Simulation summary

tetragonal CaTiO3 (space group I4/mcm) / r2SCAN / average volume per atom 11.2 Å³ per atom [observed: volume = 11.76 Å³/atom (298 K, diffraction)]
AlSrBO₄ (space group P6₃, #173) / HSE06 / average volume per atom 11.8 Å³ per atom
Mn₃LiCs₂F₁₂ (space group R3̄m, #166) / r2SCAN / average volume per atom 15.2 Å³ per atom
MnRbF₄ (space group R3̄, #148) / PBE / average volume per atom 17.9 Å³ per atom [observed: MnRbF4 (P21/c): volume = 15.33 Å³/atom (293 K, diffraction)]
Cs₂SiH₂Br₄ (space group P4₂/mnm, #136) / r2SCAN+rVV10 / average volume per atom 31.6 Å³ per atom
Fe₃MnSe₄ (space group I4̄2m, #121) / r2SCAN+rVV10 / average volume per atom 22.7 Å³ per atom
Mn₂O₄H (space group P2₁, #4) / r2SCAN+U / average volume per atom 8.8 Å³ per atom
MnTeO₄ (space group I4₁md, #109) / r2SCAN+U / average volume per atom 11.7 Å³ per atom
TlKBr₂ (space group P4/mmm, #123) / r2SCAN / average volume per atom 36.7 Å³ per atom
K₂GeF₆ (space group P6₃mc, #186) / HSEsol / average volume per atom 14.5 Å³ per atom [observed: K2GeF6 (P-3m1): volume = 14.13 Å³/atom (diffraction)]
CrGeO₄ (space group Cmmm, #65) / r2SCAN+U / average volume per atom 9.5 Å³ per atom
AlCoPu (space group P6̄2m, #189) / r2SCAN / average volume per atom 17.5 Å³ per atom
FeMnNaF₆ (space group P321, #150) / r2SCAN+U / average volume per atom 13.0 Å³ per atom
Al₂Cu₇Ca₃ (space group R3̄m, #166) / r2SCAN / average volume per atom 16.5 Å³ per atom
BaCuSi2O6 (space group Cmcm) / r2SCAN / average volume per atom 14.9 Å³ per atom [observed: BaCuSi2O6 (I41/acd): volume = 13.86 Å³/atom (diffraction)]
AgCs₂I₂Cl₄ (space group I4/mmm, #139) / r2SCAN+rVV10 / average volume per atom 33.3 Å³ per atom